rock-salt LiCl (Fm-3m), +2% biaxial strain in the (001) plane
functional: PBE+D3(BJ)
remark: without LO-TO splitting
highest phonon wavenumber at q = 0 (without LO–TO splitting): 261 1/cm
experiment: LiCl (Fm-3m): highest zone-centre phonon 201 cm⁻¹ (film, far-infrared transmission)

VNbO4 (Cmmm), +1.6% biaxial strain in the (001) plane
functional: PBE
average DOS within approximately ±0.2 eV of the Fermi level: 0.508 states/eV per atom
spin polarization around the Fermi energy: 79.46 %
largest local magnetic moment (spin contribution): 1.458 μB

antifluorite K2O (Fm-3m), +1.6% uniaxial strain along [111]
functional: LDA
calculated bandgap: 2.00 eV

rhombohedral NbTaLi2O6 (R3), +0.8% uniaxial strain along [11-20]
functional: PBEsol
strain energy: 0.281 meV atom⁻¹
uniaxial tensile stress (negative in compression): 1.500 GPa

monoclinic SnGe4SeTe4 (Cm), -3% biaxial strain in the (100) plane
functional: r2SCAN+rVV10
atomic volume: 27.1 Å³ per atom

trigonal HfSTe (P3m1)
functional: rev-vdW-DF2
atomic volume: 26.0 Å³ per atom

WMo3S3Te5 (Pm), -0.8% biaxial strain in the (001) plane
functional: PBEsol
remark: doubtful
effective mass of electrons: 0.59 m_0

rhombohedral Zn7Se2Te5 (R3m)
functional: PBE
atomic volume: 27.8 Å³ per atom

ZrTiO4 (Pmn21), +1.6% biaxial strain in the (010) plane
functional: PBEsol
longest Ti bond length in the first coordination shell: 2.025 Å
out-of-plane strain normal to (010): -1.782 %

orthorhombic Ti2N2ClBr (Pmm2)
functional: LDA
remark: without LO-TO splitting
highest phonon wavenumber at q = 0 (without LO–TO splitting): 677 1/cm

cubic In3AlP4 (P-43m)
functional: r2SCANh
calculated min. direct gap: 2.068 eV
experiment: In3AlP4 (alloy, P63mc): band gap 2.05 eV (nanostructure, 300 K, cathodoluminescence)

cubic NaKSe (F-43m)
functional: SCAN
E_f: -1.20 eV/atom

rhombohedral RuCo3GeSi3 (R3)
functional: PBE
average DOS within approximately ±0.2 eV of the Fermi level: 0.558 states/eV per atom
spin polarization around the Fermi energy: -54.88 %
largest local magnetic moment (spin contribution): 0.316 μB

rhombohedral AlGaO3 (R-3), -1% uniaxial strain along [11-20]
functional: PBE
strain energy: 0.928 meV atom⁻¹
uniaxial tensile stress (negative in compression): -3.167 GPa

rhombohedral Ga2TeSe (R3m)
functional: SevenNet-0+D3(BJ) (machine-learned potential)
atomic volume: 26.9 Å³ per atom

tetragonal Ag3TaTi2 (P4/mmm)
functional: SevenNet-l3i5 (machine-learned potential)
frequency of the lowest Γ-point optical mode (negative values denote imaginary frequencies): 56.22 1/cm